1. ordered Ge₀.₅Si₂.₅N₄ in Pm, +3% uniaxial strain along [010]: PBE lowest zone-centre optic mode frequency (negative when imaginary) 147.9 1/cm
2. W₂MoTaS₈ in P6̄m2: GFN1-xTB (tight binding) (remark: without LO-TO splitting) highest-frequency Γ mode without LO–TO splitting 443 1/cm
3. Zn₂SnSiO₆ in R3, +2.4% biaxial strain in the (0001) plane, other dimensions held: PBE0@PBE calculated minimum direct band gap 4.709 eV
4. B2 CoFe, +2% uniaxial strain along [111]: PBEsol cell parameter a 2.809 Å, density 8.599 g/cm^3, mean NN distance 2.420 Å, minimum first-shell coordination distance d_min of Fe 2.420 Å, maximum first-shell bond length around iron 2.473 Å, mean transverse strain ε_trans -0.457 %; vs observed: unstrained CoFe (wairauite, Pm-3m): density 8.23 g/cm³ (calculated from X-ray cell); unstrained CoFe (Pm-3m): a = 2.856 Å